First-principles data

Q: What does DFT (LDA) give for a two-dimensional crystal of In₃TeSeS (space group Cm) (2 layers) (remark: doubtful)?
A: The electron affinity χ is 4.71 eV.

Q: What does DFT (LDA) give for the (001) surface plane of KSbSe<sub>2</sub> (space group P2/c) (slab thickness = 12.5 Å)?
A: The electron affinity χ is 4.14 eV.

Task: estimate the DFT (LDA) result for a 2D sheet of Sn<sub>2</sub>SSe (space group Amm2) (4 ML) (remark: doubtful).
Answer: electron affinity χ 3.80 eV

Task: estimate the DFT-PBEsol result for the (11-20) surface plane of GaAlAs<sub>2</sub> (space group P3m1) (slab thickness = 10.1 Å).
Answer: electron affinity χ 3.87 eV

Task: estimate the PBE+D3 result for a 2D sheet of InGaSeTe (space group R3m) (layer number N = 1) (remark: doubtful).
Answer: electron affinity χ 3.71 eV

Task: estimate the DFT-PBEsol result for a 2D sheet of Bi<sub>2</sub>Se<sub>3</sub> (bismuth(III) selenide).
Answer: electron affinity χ 5.11 eV

Q: What does TPSS give for the (11-20) surface plane of LiBiO<sub>3</sub> (lithium bismuthate) (space group R-3c) (slab thickness = 5.5 Å)?
A: The electron affinity χ is 6.48 eV.

Q: What does DFT (LDA) give for a 2D sheet of CdZnCl<sub>4</sub> (space group C2/m) (layer number N = 1)?
A: The electron affinity χ is 4.19 eV.

Task: estimate the revTPSS result for Si substituting for Ge (Si<sub>Ge</sub>) in a sheet of Sb<sub>2</sub>Ge<sub>3</sub>O<sub>9</sub> (sublattice concentration 1/6).
Answer: electron affinity χ 2.09 eV

Task: estimate the revPBE+D3(BJ) result for the (100) surface plane of In<sub>3</sub>PAsSb (space group Imm2) (slab thickness = 10.9 Å).
Answer: electron affinity χ 3.85 eV

Task: estimate the DFT-PBEsol result for the (10-10) surface plane of hexagonal InGaO<sub>3</sub> (space group P6<sub>3</sub>/mmc) (slab thickness = 11.4 Å).
Answer: electron affinity χ 5.13 eV

Task: estimate the revPBE result for the (10-10) surface plane of wurtzite aluminum arsenide (slab thickness = 3.5 Å).
Answer: electron affinity χ 2.82 eV
In the lab, AlAs (F-43m) shows an electron affinity of 3.5 eV (approximate value).

Q: What does HSE06@PBE give for the (11-20) surface plane of BaAg<sub>2</sub>S<sub>2</sub> (space group P-3m1) (slab thickness = 4.4 Å)?
A: The electron affinity χ is 2.44 eV.

Task: estimate the DFT-PBEsol result for the (010) surface plane of ScCu<sub>3</sub>In<sub>2</sub>O<sub>6</sub> (space group C2/m) (slab thickness = 14.8 Å).
Answer: electron affinity χ 3.73 eV

Q: What does DFT-PBE give for the (110) surface plane of tetragonal silicon disulfide (space group I-42d) (slab thickness = 13.4 Å)?
A: The electron affinity χ is 4.31 eV.

Q: What does LAK give for the (110) surface plane of YSc<sub>4</sub>N<sub>5</sub> (space group I4/m) (slab thickness = 15.3 Å)?
A: The electron affinity χ is 3.36 eV.

Task: estimate the DFT-HSE06 result for the (10-10) surface plane of HfC (hafnium monocarbide) (space group P6<sub>3</sub>mc) (slab thickness = 9.8 Å) (remark: doubtful: the step to a band edge, which was taken from another method's bands, may not hold here).
Answer: electron affinity χ 3.30 eV

Task: estimate the DFT-PBE result for the (001) surface plane of KMnS<sub>2</sub> (space group C2/c) (slab thickness = 4.9 Å).
Answer: electron affinity χ 2.91 eV

Task: estimate the HSE06@PBE result for a 2D sheet of 2H-tungsten disulphide (2 ML).
Answer: electron affinity χ 3.54 eV
Measurements on WS2 (R3m) find an electron affinity of 3.62 eV (film, 1 layer, inverse photoemission with UPS).

Task: estimate the r2SCAN+D4 result for a 2D sheet of Sb<sub>4</sub>Se<sub>3</sub>Te<sub>3</sub> (space group Pm) (2 ML) (remark: doubtful).
Answer: electron affinity χ 4.12 eV

Q: What does HSE06@PBE give for the (11-20) surface plane of Cd<sub>2</sub>SSe (space group R3m) (slab thickness = 6.3 Å)?
A: The electron affinity χ is 3.85 eV.

Task: estimate the DFT-PBEsol result for the (100) surface plane of Ga<sub>2</sub>AlP<sub>3</sub> (space group I-4m2) (slab thickness = 3.9 Å).
Answer: electron affinity χ 3.80 eV

Task: estimate the PBE+D3 result for a 2D sheet of 2H-tin(IV) sulfide (space group P-3m1) (3 ML).
Answer: electron affinity χ 5.25 eV
When SnS2 (P-3m1) is measured, the electron affinity is 4.16 eV (single crystal, 300 K, slight surface contamination, possible band bending, XPS and IPES).

Q: What does SCAN give for the (100) surface plane of SnSi<sub>3</sub> (space group P2/m) (22.8 Å slab, dangling bonds saturated with H)?
A: The electron affinity χ is 3.94 eV.

Task: estimate the revTPSS result for a 2D sheet of Bi<sub>3</sub>Sb<sub>2</sub>AsSe<sub>3</sub>Te<sub>6</sub> (remark: doubtful).
Answer: electron affinity χ 4.82 eV

Task: estimate the DFT-r2SCAN result for the (11-20) surface plane of InGa<sub>2</sub>As<sub>2</sub>Sb (space group P3m1) (slab thickness = 8.5 Å) (remark: doubtful: the k-points may have missed a band edge, or a crossing of bands).
Answer: electron affinity χ 3.81 eV

Q: What does rSCAN give for the (100) surface plane of LaSiGeTaO<sub>8</sub> (space group I-4m2) (slab thickness = 10.4 Å)?
A: The electron affinity χ is 4.21 eV.

Task: estimate the DFT-PBE result for the (11-20) surface plane of InAlSb<sub>2</sub> (space group R3m) (slab thickness = 9.1 Å).
Answer: electron affinity χ 3.89 eV

Task: estimate the HSEsol result for a 2D sheet of tetradymite-type Sb<sub>2</sub>SeTe<sub>2</sub> (3 ML).
Answer: electron affinity χ 4.46 eV

Task: estimate the PBEsol+D3 result for a 2D sheet of tetragonal bismuth oxide bromide (space group P4/nmm) (2 ML).
Answer: electron affinity χ 4.93 eV

Task: estimate the HSE06@PBE result for a 2D sheet of BiSbSeTe<sub>2</sub> (space group C2/m) (2 ML).
Answer: electron affinity χ 4.29 eV

Task: estimate the DFT-PBE result for the (11-20) surface plane of CsRbI<sub>2</sub> (space group R-3m) (slab thickness = 5.4 Å).
Answer: electron affinity χ 1.70 eV